Simulation summary

macedonite (PbTiO3), [100] axis strained uniaxially by -1% by DFT-PBEsol => volume 12.8 Å³/atom; vs experiment: unstrained PbTiO3 (P4mm): volume = 12.66 Å³/atom (90 K, diffraction)
PtCuAl in Ama2, orthorhombic by DFT (r2SCAN) => volume 13.6 Å³/atom
Hg4SSeTe2 in P3m1 by Stillinger-Weber (force field) => volume 29.9 Å³/atom
Al2NP in R3m, rhombohedral by DFT (LDA) => volume 14.7 Å³/atom
FeGa2Te4 in P-42m, tetragonal by hybrid DFT (HSE06) (remark: not the ground state) => volume 31.1 Å³/atom
AgCuHgSnTe4 in I-4, tetragonal by DFT (r2SCAN) => volume 32.0 Å³/atom
WMo in Cmmm, orthorhombic by DFT (LDA) => volume 15.2 Å³/atom
PoCl in C2/m, monoclinic by rVV10 => volume 31.2 Å³/atom